DFT-r2SCAN run on La2AlSi2 (space group Cmcm) (remark: the magnetic order is undecided) finished: net moment = 0.12 μB/atom
r²SCAN+rVV10 run on TaSiICl7 (space group Pm) finished: net moment = 0.00 μB/atom
DFT-PBEsol run on Sc-Fe-Hg compound Sc6FeHg2 (space group No. 189) finished: net moment = 0.00 μB/atom
DFT-r2SCAN run on Ti-Rh-In compound Ti3Rh2In3 (space group No. 189) finished: net moment = 0.00 μB/atom
DFT-r2SCAN run on cesium beryllium chloride (Cs2BeCl4) (space group No. 11) finished: net moment = 0.00 μB/atom
DFT-r2SCAN run on hafnium selenide (Hf3Se) (space group No. 160) finished: net moment = 0.00 μB/atom
DFT-r2SCAN run on rubidium barium oxide (Rb2Ba9O9) (space group No. 139) finished: net moment = 0.00 μB/atom
DFT-r2SCAN run on barium cobalt rhenium oxide (Ba4CoRe2O12) (space group No. 166) (remark: the magnetic order is undecided) finished: net moment = 0.16 μB/atom; vs expt.: saturation moment per atom = 0.08421 μB (powder, 1.8 K, SQUID saturation magnetization)
HSEsol run on ordered Mg0.8Cd0.2Se (space group No. 82) finished: net moment = 0.00 μB/atom
r²SCAN+U run on lithium magnesium niobium oxide (Li3MgNbO5) (space group No. 2) finished: net moment = 0.00 μB/atom
DFT-HSE06 run on tungsten rhenium fluoride (WReF8) (space group No. 123) finished: net moment = 0.00 μB/atom
DFT-r2SCAN run on ν-dysprosium orthoborate (remark: 4f moments left out) finished: net moment = 0.00 μB/atom
DFT-r2SCAN run on potassium copper fluoride (KCu2F5) (space group No. 15) finished: net moment = 0.00 μB/atom
DFT-r2SCAN run on manganese copper silicide (Mn3CuSi4) (space group No. 146) finished: net moment = 0.52 μB/atom
DFT-r2SCAN run on CsAu2F7 (space group Cmce) finished: net moment = 0.00 μB/atom
DFT-r2SCAN run on vanadium iron boride (VFe4B8) (space group No. 71) finished: net moment = 0.00 μB/atom